Computed values

W4Ta3Mo (Pm) by GGA-PBE → enthalpy of formation 0.09 eV atom⁻¹
LiInO₂ (R3̄m, No. 166), (112̄0) face, 6.4 Å thick layer by LDA (remark: doubtful: it includes the strain energy of another functional's geometry) → specific surface energy 1.56 J m⁻²
YRu₂Si₂ (I4/mmm, No. 139), (100) face, 8.3 Å thick layer by GGA-PBE → DOS within ~0.2 eV of EF 0.700 states/eV per atom
ordered ZnTe₀.₂₅Se₀.₇₅ (P4̄3m, No. 215), neutral Te_Se defect, 32 atoms per supercell, pure elements as reference by MACE-MPA-0 (machine-learned potential) → defect formation energy 0.48 eV
In2AlNSb2 (I-4m2), (100) surface, 8.2 Å film by GGA-PBEsol → DOS within ~0.2 eV of EF 0.164 states/eV per atom
LiGa₃ (Pm3̄m, No. 221), (111) face, 7.0 Å thick layer by GGA-PBEsol → average distance from each atom to its closest neighbor 2.823 Å, film thickness measured between the outermost atomic centers 4.910 Å, minimum atomic pair distance r_min 2.821 Å
RuAl₂ (Fddd, No. 70) by GGA-PBEsol → computed highest occupied to lowest unoccupied eigenvalue gap 0.076 eV
MgHfO₃ (C2/m, No. 12) by GGA-PBE → mh* (harmonic average over directions) 2.117 m0
rock-salt RbH (Fm3̄m, No. 225), (110) face, 8.4 Å thick layer by HSE06@PBE → computed energy band gap 3.06 eV; vs measured: bulk RbH (Fm-3m): band gap = 4.91 eV (powder, optical transmission)
TiVSi₄ (P2/c, No. 13), neutral v_Si defect (next to 5 Si, 2 Ti and 3 V), 24 atoms per supercell, pure elements as reference by GGA-PBEsol (remark: doubtful: it includes the strain energy of another functional's geometry) → defect formation energy 2.28 eV
Pb₂Sn₂SO₃, freestanding sheet by rSCAN → VBM depth below vacuum 4.72 eV
ordered LiZnAs₀.₂₅P₀.₇₅ (P4̄3m, No. 215) by HSE → computed energy band gap 1.65 eV